compound  symmetry  functional  net moment [μB per atom]  expt.
rock-salt YN  -  DFT (r2SCAN)  0.0  -
cubic Mn₂VGa  Fm-3m  DFT (r2SCAN)  1.1  saturation moment per atom 0.47 μB (polycrystal, 5 K, magnetometry)
tetragonal LaZnSi  I4₁md  DFT (r2SCAN)  0.1  -
rhombohedral Sr₂N  R-3m  DFT (r2SCAN)  0.0  -
cubic MnNi₄Sb  F-43m  DFT (r2SCAN)  0.9  -
cubic Sc₄Os₇Si₆  Im-3m  DFT (r2SCAN)  0.1  -
orthorhombic K₂LiInSb₂  Ibam  DFT-PBE  0.0  -
RaMgCl4  I41/a  r2SCAN+rVV10  0.0  -
tetragonal BiF₅  I4/m  DFT (r2SCAN)  0.0  -
orthorhombic CoSi₂  Pnma  DFT (r2SCAN)  0.0  -
rhombohedral KTl₃CrF₅  R-3m  r2SCAN+U  0.0  -
rhombohedral Ce₂RuAl₃  R-3m  DFT-PBE  0.1  -